PBE+U gives Fe2Ag2Si2O7 in Ama2 a maximum atom-resolved spin moment of 3.720 μ_B.
PBEsol+D3 gives BiK4SbO5 in Amm2 a ΔE_f of -1.4 eV per atom.
MACE-MPA-0 (machine-learned potential) gives In2AlGaS6 in R3 a ΔE_f of -0.6 eV per atom.
GW (G0W0@PBE) predicts that cubic potassium metaniobate (uniaxially strained by -2.4% along [111], zero transverse strain) has a theoretical minimum direct band gap of 3.080 eV.
DFT-PBEsol gives an ultrathin sheet of Bi4S3Te3 (remark: doubtful) a directionally averaged hole effective mass (harmonic mean) of 0.742 m₀.
DFT-PBEsol predicts that VNb2WO8 in Pm (uniaxial strain ε = +3% along [100]) has a largest O–ligand distance in the first coordination shell of 2.071 Å and a mean strain normal to the load axis of -1.230 %.
PET-OMAD-S (machine-learned potential) predicts that Ti4Fe2O in C2/m (+1.5% biaxial strain in the (001) plane) has a ΔE vs. the undeformed cell of 4.810 meV atom⁻¹ and a mean in-plane normal stress in the tension-positive convention of 3.959 GPa.
PW91 predicts that PtRuCs4F12 in P-3m1 has a maximum atom-resolved spin moment of 1.476 μ_B.
DFT-PBEsol gives ZrHfN2 in P4/mmm an electronic DOS in a window of about ±0.2 eV centered on the Fermi energy of 0.306 states/eV per atom and an avg. Fermi velocity v_F of 10.19 10⁵ m/s.
r2SCAN+D3(BJ)-ATM predicts that TiZrCaSrO6 in P-42c (uniaxial strain ε = +2% along [001]) has a mean atomic volume of 13 Å³ per atom.
Experiment gives Ag2Te (monoclinic beta phase, P21/c) a = 8.162, b = 4.467, c = 8.973 Å (P21/c setting, on the paper's own axes). Experiment gives unstrained Ag2Te (hessite, P21/c) a density of 8.5 g/cm³. DFT (r2SCAN) predicts that beta-disilver telluride (-0.8% (010) biaxial strain) has a cell length a of 7.931 Å, a unit-cell edge length b of 4.541 Å, a cell parameter along the c axis of 8.980 Å, a D_calc of 8.303 g/cc, a mean nearest-neighbour distance of 2.846 Å and a shortest bond length from Te to its first coordination sphere of 2.849 Å.
DFT (r2SCAN) predicts that AlGa2In2Sb5 in R3m (-0.75% (0001) biaxial strain) (remark: without LO-TO splitting) has a highest-frequency Γ mode without LO–TO splitting of 319 cm^-1.